With HSE06@PBE, we obtain for an atomically thin sheet of bismuth telluride (Bi2Te3) (εxx = +3%, other strain components zero, x ∥ shortest lattice vector) a theoretical band gap of 1.2 eV.
With DFT-r2SCAN, we obtain for Co2NiSi6 in I4/mmm (uniaxial [100] strain of +2%) a volume of 13 Å³ per atom.
In experiments on ZnS (P63mc), the volume is 19.76 Å³/atom (10-layer polytype, diffraction). Calculations on 10H-ZnS in P63mc (started as P63mc) with DFT-PBEsol yield a volume of 19 Å³ per atom.
Calculations on YScInN3 in P3m1 ([11-20]–[1-100] shear strain: +1.5%) with DFT-PBE (remark: doubtful) yield a mean electron effective mass of 0.47 electron masses.
Calculations on PtCu in R-3m (lattice parameters set to PtAg values) with DFT-PBE (remark: doubtful) yield a density of states within about 0.2 eV of the Fermi level of 0.471 states/eV per atom.
With SCAN, we obtain for lithium antimonide (Li3Sb) in Fm-3m (remark: doubtful: the result may have an error that comes from the set-up or the analysis) a shear modulus (Hill average) of 11.73 GPa, a Young's modulus (Hill average) of 31.03 GPa, an elastic constant C11 of 42.85 GPa, an elastic constant C12 of 22.36 GPa and an elastic constant C44 of 12.83 GPa.
Calculations on TaSiC2 in P3m1 (+1.5% isotropic strain within the (0001) plane) with MACE-MPA-0 (machine-learned potential) yield a volume of 13 Å³ per atom.
With DFT-PBEsol, we obtain for CdCu3O4 in P3m1 a formation energy of -0.5 eV per atom.